hexagonal LiZnSb: calculated and measured properties

Density
- calculated, DFT (r2SCAN): 5.31 g/cm³
- calculated, r2SCANh: 5.32 g/cm³
- calculated, r2SCAN+rVV10: 5.38 g/cm³
- calculated, DFT (PBE): 5.168 g/cm³
- calculated, DFT (PBEsol): 5.418 g/cm³
- calculated, hybrid DFT (HSE06): 5.26 g/cm³
- measured: 5.222 g/cm³ (GaGeLi type)

Lattice constant c
- calculated, DFT (PBEsol): 7.099 Å
- calculated, DFT (PBE): 7.232 Å
- calculated, DFT (r2SCAN): 7.167 Å
- measured: 7.157 Å (GaGeLi type, diffractometer)

Lattice constant a
- calculated, DFT (r2SCAN): 4.418 Å
- calculated, DFT (PBEsol): 4.396 Å
- calculated, DFT (PBE): 4.462 Å
- measured: 4.428 Å (powder XRD)
- measured: 4.42 Å